Simulation summary

At the DFT-r2SCAN level, rutile VO2 (+1.5% isotropic strain within the (110) plane) shows a strain normal to the (110) plane of -0.498 %.

At the DFT-PBEsol level, tetragonal LuScZnIn (space group I4/mmm, #139) (+3% isotropic strain within the (110) plane) shows a volume of 21.4 Å³ per atom.

According to DFT-HSE06, monoclinic Ra4SO3 (space group C2/m, #12) has a calculated band gap of 2.25 eV.

Experiment gives CoV2O6 (C2/m) a saturation moment per atom of 0.5 μB (powder, in a saturating field, 2 K, SQUID-VSM). At the rMS-RPBEl level, monoclinic CoV2O6 (space group C2/m, #12) shows a net magnetic moment of 0.33 μB per atom.

According to DFT-PBEsol, orthorhombic Zr2Co2Ag (space group Immm, #71) (+1.5% biaxial strain parallel to (001), zero out-of-plane strain) (remark: without LO-TO splitting) has a highest zone-center phonon frequency of 276 cm⁻¹.

At the DFT-PBEsol level, GaAl3N4 (space group Cm) (-0.5% biaxial strain in the (001) plane) shows an energy relative to the unstrained cell of 0.729 meV/atom and a mean in-plane stress, positive in tension of -1.935 GPa.

According to DFT-PBEsol, cubic Rh3Pt (space group Pm-3m, #221) has a formation energy of -0.02 eV per atom.

According to DFT-HSE06, monoclinic Mg2PdAuAl (space group C2/c, #15) has a density of states within about 0.4 eV of the Fermi level of 0.295 states/eV per atom and a highest zone-centre vibration of the computed cell of 373.3 cm⁻¹.

According to DFT-HSE06, cubic Fr2MnI6 (space group Fm-3m, #225) has a mean electron effective mass of 0.39 electron masses.

At the DFT-PBEsol level, tetragonal MgBe4SSe4 (space group I-4m2, #119) shows a volume of 17.9 Å³ per atom.

According to DFT-PBEsol, rhombohedral Ca3Sc4O9 (space group R-3, #148) has a mean electron effective mass of 0.85 electron masses.

At the DFT-HSE06 level, rhombohedral ordered Sr0.5Ca0.5Br (space group R-3m, #166) shows a lowest optical phonon at the zone centre (negative if imaginary) of 24.27 cm⁻¹.